Calculated properties

NaCl-type indium monotelluride, external pressure of 1 GPa | PET-OMat-S (machine-learned potential) (remark: without LO-TO splitting) | highest-frequency Γ mode without LO–TO splitting 73 cm⁻¹
CrZr3N4 [R-3m] | MACE-MPA-0 (machine-learned potential) | B0 226 GPa
wurtzite zinc selenide [P6_3mc] | PBE+D3(BJ) | lowest optical phonon frequency at Γ (imaginary shown as negative) 44.22 cm⁻¹
ScInO3 [R-3] | PBEsol | average volume per atom 13.1 A^3/atom
VNb2WC4 [Pmm2] | PBEsol | electronic density of states near the Fermi level (within about 0.2 eV) 0.674 states/eV per atom
ordered InAs0.8Sb0.2 [I-4m2], +0.75% shear deformation between [100] and [001] | PBEsol | mean nearest-neighbor separation 2.659 Å | shortest Sb–X distance (X in the first shell) 2.773 Å | longest center-to-vertex distance in the Sb coordination polyhedron 2.780 Å
Nb4C3Si MAX phase, uniaxial strain ε = -1% along [0001] | PBE (remark: doubtful) | electronic density of states near the Fermi level (within about 0.4 eV) 0.384 states/eV per atom
silver carbonate [P6_3/mmc], cell parameters taken from Na2CO3 | HSE06@PBE | calculated energy gap 1.95 eV; vs experiment: unstrained Ag2CO3 (monoclinic, P21/m): band gap = 2.5 eV
La4LuSc3O12 [P-1], uniaxial strain ε = +2% along [001] | HSE06 | calculated smallest direct gap 5.883 eV
Co4NiSi10 [R-3m], +1.5% shear deformation between [1-100] and [0001] | LDA | calculated energy gap 0.00 eV
rock-salt ZrN [Fm-3m] | PBEsol | average volume per atom 11.8 A^3/atom; vs experiment: volume = 11.99 Å³/atom (diffraction)
GaAlSe3 [R-3] | LDA | Voigt–Reuss–Hill shear modulus 29.85 GPa | VRH Young's modulus 79.67 GPa | elastic constant C11 135.1 GPa | elastic constant C12 63.17 GPa | elastic constant C13 47.48 GPa | elastic constant C33 136.8 GPa
Ru2Cu5Al5 [R3], (0001) plane strained biaxially by -1% | PET-OMat-S (machine-learned potential) | average volume per atom 13.4 A^3/atom
Ca3V2O8 [C2/m] | PBE+U | largest single-site spin moment (m_max) 0.000 μ_B
Al4HfNbC5 [R3m], cell parameters taken from Al4HfZrC5 | PBEsol | electronic density of states near the Fermi level (within about 0.4 eV) 0.207 states/eV per atom
Y4GaN5 [R3m] | PET-MAD-S 1.6 (machine-learned potential) | average volume per atom 16.9 A^3/atom
ordered Mg0.375Cd0.25Zn0.375O [P3m1] | r2SCAN | reciprocal of the direction-averaged inverse hole effective mass 0.877 m₀
AgHF2 [R-3m], on the lattice of NaHF2 | GW (G0W0 from PBE) | calculated energy gap 4.27 eV
KSnH3 [Pm-3m] | PBEsol | average volume per atom 15.8 A^3/atom
Sr4Cd4Pb3Te3 [Cm] | PET-OMAD-S (machine-learned potential) | B0 31 GPa
ordered Ga0.5Al0.5As0.5Sb0.5 [R3m] | r2SCAN+rVV10 | transverse acoustic velocity vT in polycrystalline form 2.865 km s⁻¹ | Debye temperature from elastic constants 321.4 K
orthorhombic SiS2 [Ibam] | optB88-vdW | average volume per atom 24.4 A^3/atom; vs experiment: volume = 24.65 Å³/atom (diffraction)
Ag2MgGeS4 [Ama2] | HSE06 | calculated energy gap 1.81 eV
K2Hg2BiSb [P-6m2] | PBEsol | average volume per atom 35.1 A^3/atom
potassium hexachloromolybdate(III) [Fm-3m] | PBEsol | average volume per atom 29.6 A^3/atom
CuAu-ordered GaAs0.5Sb0.5 [P-4m2] | PET-OMat-S (machine-learned potential) | Voigt–Reuss–Hill shear modulus 32.84 GPa | VRH Young's modulus 81.19 GPa | elastic constant C11 100.2 GPa | elastic constant C12 18.50 GPa | elastic constant C13 35.87 GPa | elastic constant C33 81.13 GPa
HgMn3Te4 [P-3m1] | PBE | electronic density of states near the Fermi level (within about 0.2 eV) 0.475 states/eV per atom | spin polarisation near the Fermi level 33.09 % | largest single-site spin moment (m_max) 3.579 μ_B
ordered CoGe0.4Si0.6 [P4/mmm], external pressure of 8 GPa | PBEsol | lattice parameter a 2.718 Å | cell length c 14.42 Å | ρ_calc 8.168 g/cm^3 | mean nearest-neighbor separation 2.373 Å | shortest Co–X distance (X in the first shell) 2.323 Å | longest center-to-vertex distance in the Co coordination polyhedron 2.718 Å
Pb7GeO8 [Cm], cell parameters taken from Sn7GeO8 | rev-vdW-DF2 | average electron effective mass 0.47 m₀
ordered Mg0.5Zn0.5Al2O4 [Cm], (001) plane strained biaxially by -1.5% | SevenNet-l3i5 (machine-learned potential) | average volume per atom 9.9 A^3/atom
Pb2HfSnO6 [P4/mmm], on the lattice of Pb2TiSnO6 | PBEsol (remark: doubtful) | average electron effective mass 0.26 m₀
HfSSe [P3m1], uniaxial strain ε = -1% along [11-20] | GW (G0W0 from PBE) | calculated smallest direct gap 2.264 eV